{"compound": "hcp Ge", "method": "PBE+rVV10L", "volume [Å³ per atom]": 19.2, "observed": "Ge (Fd-3m): volume = 22.64 Å³/atom (298 K, diffraction)"}
{"compound": "NbLaS4", "space_group": "Cm", "system": "under 2 GPa pressure", "method": "PBE+D3(BJ)", "volume [Å³ per atom]": 20.9}